monoclinic ZrO2 in P21/c, (010) surface, 7.9 Å film | HSE06@PBE | calculated Eg (direct): 3.575 eV; vs measured: bulk ZrO2 (monoclinic, P21/c): smallest direct gap = 5.3 eV (electron energy loss spectroscopy)
thortveitite-type In2Ge2O7(1 1 0), 15.7 Å slab | PBE | calculated Eg (direct): 1.771 eV; vs measured: bulk In2Ge2O7 (C2/m): band gap = 4.43 eV
alpha-AgAlO2(11-20), 8.6 Å slab | LDA | calculated Eg (direct): 1.432 eV
MgTaNbO6 in No. 113 | PBE | calculated Eg (direct): 2.400 eV
GaAlO3 in No. 148 | HSE06@PBE | calculated Eg (direct): 5.560 eV; vs measured: GaAlO3 (alloy, R-3c): band gap = 6.45 eV (film, XPS energy-loss onset)
YAlO3 in R-3c, (11-20) surface, 10.5 Å film | HSE06@PBE | calculated Eg (direct): 5.803 eV
HfSSe in P-3m1, sheet, 3 layers | HSE03 | calculated Eg (direct): 2.146 eV
Bi2Sb2S3Te3 in No. 8 | GLLB-SC | calculated Eg (direct): 0.452 eV
Lu2Si2O7 in C2/m | AM05 | calculated Eg (direct): 4.773 eV; vs measured: optical gap = 7.15 eV (10 K, exciton peak in synchrotron VUV luminescence excitation)
GaP(1 1 0), 5.8 Å slab | HSE06@PBE | calculated Eg (direct): 1.556 eV; vs measured: bulk GaP (F-43m): smallest direct gap = 2.8 eV
SbBr3 in C2/m | HSE06 | calculated Eg (direct): 2.847 eV
InGa3P2As2(0 1 0) in No. 8, 4.0 Å slab | HSE06@PBE | calculated Eg (direct): 2.590 eV
Si(1 1 0), H-capped slab of thickness 5.8 Å | LDA | calculated Eg (direct): 1.462 eV; vs measured: bulk Si (Fd-3m): smallest direct gap = 3.4 eV (300 K)
WMoO6 in No. 31 | HSE06@PBE | calculated Eg (direct): 3.685 eV
SiGe(1 1 0) in No. 44, H-capped slab of thickness 10.3 Å | PBE | calculated Eg (direct): 1.458 eV
InGaSTe(1 0 0) in No. 31, 8.2 Å slab | HSE06@PBE | calculated Eg (direct): 1.156 eV
WMoS4 in Pm, sheet, 2 layers | PBE+D3(BJ) | calculated Eg (direct): 1.659 eV; vs measured: bulk Mo0.5W0.5S2 (alloy, P63/mmc): smallest direct gap = 1.86 eV (300 K, A exciton transition energy, exciton binding not added)
BiSb3Se3Te3 in No. 6 | PBE+D3(BJ) | calculated Eg (direct): 0.236 eV
YInN2(1 0 0) in No. 129, 6.9 Å slab | HSE06@PBE | calculated Eg (direct): 1.109 eV
GeSiO4 in No. 65 | PBE0@PBE | calculated Eg (direct): 5.811 eV
Mg4Se3Te(0 1 0) in No. 8, 8.6 Å slab | LDA | calculated Eg (direct): 2.647 eV
BN(1 1 0) in No. 216, 15.3 Å slab | HSE06@PBE | calculated Eg (direct): 4.628 eV; vs measured: BN (hexagonal layered, P63/mmc): smallest direct gap = 6.36 eV (film, 300 K, photocurrent excitation spectroscopy)
BiSbSe2Te in No. 12 | HSEsol | calculated Eg (direct): 0.528 eV; vs measured: BiSbSe2Te (tetradymite solid solution, R-3m): band gap = 0.3 eV (77 K, scanning tunneling spectroscopy)
In3GaSe3S in No. 6 | PBE0@PBE | calculated Eg (direct): 1.805 eV
In4AlP4Sb(1 0 0) in No. 82, 18.7 Å slab | PBE0@PBE | calculated Eg (direct): 2.356 eV
CdHfCl6 in No. 146, free-standing 2D crystal, number of layers: 2 | PBE+D3(BJ) | calculated Eg (direct): 3.723 eV
Al4P3As in Cm | HSE06 | calculated Eg (direct): 2.431 eV
ZrTiO4 in No. 12 | PBEsol | calculated Eg (direct): 3.413 eV; vs measured: ZrTiO4 (alloy, Pbcn): band gap = 3.65 eV (diffuse reflectance at room temperature)
Al3P2As(1 0 0) in No. 31, 7.9 Å slab | LDA | calculated Eg (direct): 1.565 eV
ZnCl2 in No. 166 | RPBE+D3+U | calculated Eg (direct): 4.997 eV
Sn2S3Se in No. 6, free-standing 2D crystal, 1-layer slab | HSE06@PBE | calculated Eg (direct): 1.854 eV
GaAl3S6(0 1 0) in No. 8, 5.4 Å slab | HSE06@PBE | calculated Eg (direct): 2.866 eV